Within DFT (r2SCAN), tetragonal CdMg₅YLa in P4/mmm is found to have a Debye temperature Θ_D from the average sound velocity of 305.6 K.
Within HISS, Mg3Zn3Se4Te2 in P3m1 is found to have a computed largest energy gap near the Fermi level of 2.278 eV and a computed HOMO-LUMO gap of 2.278 eV.
The (10-10) surface of Mg2MnPd3 in P-3m1 (3.8 Å film) was studied in DFT (PBEsol) (remark: not the ground state), where its spin polarization near E_F equals -6.25 %.
The (110) surface of tetragonal ZnCoMn₂ in P4mm (film 6.0 angstroms in thickness) was studied in hybrid DFT (HSE06), where its mean density of states in a window of roughly ±0.2 eV centred on E_F equals 0.371 states/eV per atom, its spin polarization near E_F equals -16.57 % and its largest on-site spin moment equals 4.161 Bohr magnetons.
Substitutional manganese on the copper site (MnCu) in orthorhombic GaCuZr in Pnma (1 out of 8) was studied in DFT (PBEsol) (remark: doubtful), where its net magnetic moment of the simulation cell (spin only) equals 1.679 Bohr magnetons.
Within GAM, substitutional iron on the cobalt site (FeCo) (12-fold site) in tetragonal Co₉GdSi₂ in I4₁/amd (1 out of 18) (remark: doubtful: it includes the strain energy of another functional's geometry) is found to have a substitution energy of -0.19 eV.
Substitutional mercury on the sodium site (HgNa) in tetragonal TlNaO₂ in I4₁/amd (1 out of 8) was studied in r2SCAN-L (remark: doubtful: it includes the strain energy of another functional's geometry), where its substitution energy equals 2.94 eV.
As substituting for Si (site 1 of 2) in Nb2IrPdSi2 in Pmc21 (1 in 8) was studied in DFT (r2SCAN), where its mean density of states in a window of roughly ±0.4 eV centred on E_F equals 0.498 states/eV per atom.
Within hybrid DFT (HSE06), the (001) surface of orthorhombic Al₈RhIr₂ in Immm (film 11.4 angstroms in thickness) is found to have a computed band gap of 0.00 eV.
Within hybrid DFT (HSE06), the (110) surface of cubic NbTi in Pm-3m (film 18.2 angstroms in thickness) is found to have a mean density of states in a window of roughly ±0.2 eV centred on E_F of 1.364 states/eV per atom.
triclinic In₄Au₅Ni in P-1 was studied in DFT (PBEsol), where its mean density of states in a window of roughly ±0.4 eV centred on E_F equals 0.396 states/eV per atom.
orthorhombic AgPd₃ in Cmmm was studied in DFT (r2SCAN), where its a-axis lattice constant equals 5.539 angstrom, its unit cell dimension b equals 8.037 angstrom and its cell parameter along the c axis equals 2.773 angstrom.
Within SevenNet-0 (machine-learned potential), orthorhombic lithium metasilicate in Cmc2₁ is found to have a ΔH_f of -2.56 eV/atom. When it is measured, the formation enthalpy is -1648.1 kJ/mol (298 K).
Within DFT (PBEsol), cubic AlCuAuMn in F-43m is found to have a ΔH_f of -0.17 eV/atom.
Substitutional bismuth on the selenium site (BiSe) (site 3 of 4) in 4H(a)-tantalum diselenide (1 out of 24) was studied in r2SCAN+D3(BJ), where its a-axis lattice constant equals 3.440 angstrom, its cell parameter along the c axis equals 25.94 angstrom, its average distance from the dopant site to its 3 nearest neighbors equals 3.018 angstrom and its per-atom volume change ΔV/V_0 equals 0.750 %.
The (110) surface of LaYAgZn in P4mm (5.1 Å film) was studied in EV93, where its mean density of states in a window of roughly ±0.2 eV centred on E_F equals 1.391 states/eV per atom.
Within r2SCAN+SOC, a neutral scandium monovacancy (VSc) in trigonal HfScN in P3m1 (27 atoms/cell) is found to have a mean density of states in a window of roughly ±0.4 eV centred on E_F of 0.660 states/eV per atom.
ZnTeMoO6 in P21212 was studied in HSE06+D3, where its volume per atom equals 13.2 Å^3/atom. Experiment gives it a volume of 13.16 Å³/atom (293 K, diffraction).
Within PET-OMat-S (machine-learned potential), tetragonal Pd₃Ni₃Pt₂Ge₄Si₄ in I4mm is found to have a compression modulus of 141 GPa.
monoclinic Si₄CGe₃ in Cm was studied in MACE-MPA-0 (machine-learned potential), where its ΔH_f equals 0.21 eV/atom.
Within GAM, the (010) surface of monoclinic Sc₅MgSe₆ in C2/m (film 5.7 angstroms in thickness) is found to have a mean density of states in a window of roughly ±0.2 eV centred on E_F of 0.717 states/eV per atom.
Within DFT (PBEsol), tetragonal Pd₁₀TiZr₅ in I4mm is found to have a ΔH_f of -0.73 eV/atom.
Within vdW-DF2, a neutral oxygen monovacancy (VO) (site 1 of 7) in monoclinic sodium hexatitanate in C2/m (42 atoms/cell) is found to have a net magnetic moment of the simulation cell (spin only) of 1.999 Bohr magnetons and a largest on-site spin moment of 0.477 Bohr magnetons.
The (010) surface of orthorhombic Ga₂InSb₃ in Cmc2₁ (film 11.4 angstroms in thickness) was studied in DFT (LDA), where its ionization potential (IP) equals 4.55 eV.
Within DFT (PBEsol), substitutional rhenium on the strontium site (ReSr) (6-fold site) in tetragonal tristrontium silicate in P4/ncc (1 out of 12) (remark: doubtful: two programs disagree under PBEsol) is found to have a largest on-site spin moment of 2.359 Bohr magnetons.
Within DFT (r2SCAN), a sheet of SnSe in P21/m (1 layer) (remark: doubtful: it includes the strain energy of another functional's geometry) is found to have a ΔH_f of -0.37 eV/atom.
Within DFT (r2SCAN), orthorhombic GaPbBO₄ in Pnma is found to have a ΔH_f of -2.12 eV/atom.
The (110) surface of BaCa2Mg in P4/mmm (5.5 Å film) was studied in hybrid DFT (HSE06), where its computed band gap equals 0.00 eV.
The (11-20) surface of trigonal Ga₂Ir₂ScMg in P-3m1 (film 4.3 angstroms in thickness) was studied in optB88-vdW (remark: doubtful), where its mean density of states in a window of roughly ±0.2 eV centred on E_F equals 0.536 states/eV per atom.
An ultrathin sheet of monoclinic SnPbSSe in Pm (1L nanosheet) was studied in hybrid DFT (HSE06) (remark: doubtful), where its ionization potential (IP) equals 5.27 eV.
Within DFT (LDA), tetragonal CeSbTe in P4/nmm is found to have a mean density of states in a window of roughly ±0.2 eV centred on E_F of 3.469 states/eV per atom, a spin polarization near E_F of 83.30 % and a largest on-site spin moment of 0.582 Bohr magnetons.
monoclinic InAlSc₂N₄ in Pm was studied in DFT (PBEsol), where its polycrystalline shear wave velocity equals 3.346 km/s and its Debye temperature Θ_D from the average sound velocity equals 471.0 K.